Simulation summary

Cs2ZrBr6 (P-3m1) by r2SCAN+rVV10 → computed electronic band gap 3.1 eV [lab value: Cs2ZrBr6 (Fm-3m): optical gap = 3.76 eV (nanostructure, UV-visible absorption onset)]
YNi2B2 (C2/c) by OFR2 → DOS within ~0.2 eV of EF 0.452 states/eV per atom